According to a learned potential, Sr$_2$RhH$_2$ in I4/mmm has a MLIP-relaxed energy of the most stable alternative polymorph from a structure search relative to the MLIP-relaxed crystal of -48 meV atom⁻¹.
At the r2SCAN meta-GGA level, CaNiPdP$_2$ in I$\bar{4}$m2 shows a magnetic moment of 0.0 Bohr magnetons per atom.
At the r²SCAN+rVV10 level, BaI$_4$ in P$\bar{1}$ shows a magnetic moment of 0.0 Bohr magnetons per atom.
At the DD-r²SCANH with spin-orbit coupling level, KNa$_2$CuO$_2$ in I4mm shows a smallest vertical gap relative to the band gap E$_g$, both from DD-r2SCANH of 0.49 eV.
At the r2SCAN meta-GGA level, BaPt$_2$Al$_2$ in P4/nmm shows a width of the hyperbolic energy window of 0.00 eV, a C*$_{ab}$ of 9, a CIELAB L* of 83, a CIELAB a* of 0.00, a b* of 9 and a lowest plasma energy E$_p$ over electric-field directions of 3.07 eV.
According to r2SCAN meta-GGA, TcRh$_3$ in R$\bar{3}$m has a cell volume per atom of 14 Å³ per atom.
According to a learned potential, on a structure that the potential relaxed and DFT didn't, Y$_4$PdS$_4$ in I4/m has a volume of the MLFF-optimized structure without DFT optimization of 23.15 Å³ per atom, a formation energy from a machine-learning potential on its own relaxed structure without DFT relaxation of -1.900 eV per atom and a ΔE$_{MLIP}$ vs. competing phases (MLIP-relaxed, not DFT-relaxed) of 234 meV atom⁻¹.
According to r2SCAN meta-GGA, Ni$_2$B in I4/mcm has a mass density of 8.32 g/cm3, an energy above the convex hull of competing phases of -20 meV atom⁻¹, a cohesive energy of the solid of 5.45 eV per atom and a N(E$_F$) of 0.57 per eV per atom. Experimentally, Ni2B (I4/mcm) has a density of 8.03 g/cm³ (X-ray).
At the r²SCAN+rVV10 level, BaIn$_2$Sb$_2$ in R3m shows a mass density of 5.69 g/cm3, an energy above the convex hull of competing phases of 22 meV atom⁻¹, a cohesive energy of the solid of 3.26 eV per atom and a N(E$_F$) of 0.01 per eV per atom.
At the r²SCAN+U+rVV10, averaged at 300 K level, delafossite AgCrO$_2$ shows an average hole effective mass of 2.35 m₀.
According to r²SCAN, of the electrons alone, at long wavelengths, Ca$_2$IrH$_5$ in I4mm has a refraction index of 2.389 and a birefringence of 0.374.
At the r2SCAN meta-GGA level, MgFeAlH$_6$ in F$\bar{4}$3m shows a formation energy of -0.1 eV per atom.
At the r2SCAN meta-GGA level, NaLiZnCl$_4$ in Pna2$_1$ shows a high-frequency relative permittivity of 2.49.
According to r²SCAN+D4, LiCd$_2$BrCl$_4$ in P3m1 has a cell volume per atom of 25 Å³ per atom.
According to r2SCAN meta-GGA, Ni4Be3 in P4/mmm has a magnetic moment of 0.0 Bohr magnetons per atom.
According to PBEsol, quasi-harmonic to first order, Mn$_8$Be$_3$B$_6$ in Cmmm has a direction-averaged linear CTE at room temperature from PBEsol of 6.6 ppm/°C, an average linear thermal expansion coefficient from 300 to 1000 K calculated with PBEsol of 8.1 ppm/°C, a PBEsol Grüneisen parameter γ at room temperature of 1.16 and a (∂P/∂T)_V at room temperature from PBEsol of 4.15 MPa/K.
According to r2SCAN meta-GGA, RbLiTe in P4/nmm has an electronic contribution to the dielectric constant from r2SCAN of 4.09.
According to r2SCAN meta-GGA, CeYN$_2$ in I4$_1$/amd has a formation energy of -1.8 eV per atom.
At the r²SCAN+rVV10 level, Cd$_5$In$_2$Te$_8$ in I$\bar{4}$m2 shows a cell volume per atom of 35 Å³ per atom.
At the r2SCAN meta-GGA level, Li$_2$Be$_2$O$_3$ in C2/m shows a mass density of 2.51 g/cm3, an energy above the convex hull of competing phases of 32 meV atom⁻¹ and a cohesive energy of the solid of 5.27 eV per atom.
At the r²SCAN+rVV10 level, ZnSe in Fm$\bar{3}$m shows a cell volume per atom of 19 Å³ per atom. Measurements on ZnSe (F-43m) find a volume of 22.76 Å³/atom (diffraction).
At the HSE06, on the structure from r²SCAN+rVV10 level, zinc-blende InAs in F-43m shows an ε$_∞$ (HSE06) of 11.94. Experiment gives it an electronic permittivity of 12.3 (300 K).
At the r2SCAN meta-GGA level, Nb$_3$SbS$_6$ in P6$_3$22 shows a cell volume per atom of 20 Å³ per atom.
At the r²SCAN+rVV10 level, MgSc$_2$Te$_2$I$_4$ in C2/m shows a magnetic moment of 0.0 Bohr magnetons per atom.
At the r2SCAN meta-GGA level, Li$_2$NiGa in F$\bar{4}$3m shows a minimum over directions of the r2SCAN phonon-limited resistivity ρ at room temperature of 8.28 μΩ·cm, a resistivity anisotropy ρ$_{max}$/ρ$_{min}$ (r2SCAN) of 1, a phonon contribution to the resistivity at 77 K (Ziman formula, r2SCAN meta-GGA) of 1.19 μΩ·cm, a r2SCAN relative temperature coefficient of the electron-phonon resistivity, d(ln ρ)/dT, at room temperature of 0.38 % per K, a r2SCAN Drude scattering time τ at room temperature of 12.3 fs and a plasma energy ħω_p (r2SCAN) of 6.93 eV.
According to r2SCAN meta-GGA, PbGa$_2$Sb$_2$O$_7$ in R32 has a mass density of 5.69 g/cm3, an energy above the convex hull of competing phases of 48 meV atom⁻¹ and a cohesive energy of the solid of 4.41 eV per atom.
According to r2SCAN meta-GGA, CdSi(BO$_3$)$_2$ in R$\bar{3}$ has a mass density of 4.69 g/cm3, an energy above the convex hull of competing phases of 53 meV atom⁻¹ and a cohesive energy of the solid of 5.96 eV per atom.
According to r²SCAN+rVV10, In$_5$S$_2$Cl in I4/mcm has a theoretical band-gap energy of 0.0 eV.
At the HSE06 hybrid DFT level, BaSrCa$_2$Sn$_2$ in P4mm shows a theoretical band-gap energy of 0.5 eV.
At the r2SCAN meta-GGA level, NaAlO$_2$ in I$\bar{4}$2d shows a largest squared coupling factor of the longitudinal thickness mode of 7.1 %, a maximum longitudinal piezoelectric coefficient d$_{33}$ of 9.3 pC/N, a highest longitudinal piezoelectric stress constant of 0.84 C/m2, a maximum e$_{31}$,f of 1.24 C/m2, a largest g$_{33}$ over all crystal orientations of 135.6 mV m/N and a maximum piezoelectric energy-harvesting FOM (e$_{31}$,f)²/(ε_0ε_r) of 19.1 GPa.
At the r²SCAN+rVV10, from the optical spectrum level, Z-phase CrNbN shows a ħω_p (Drude) of 4.87 eV.
According to r2SCAN meta-GGA, NaZnAs in Pca2$_1$ has a cell volume per atom of 23 Å³ per atom.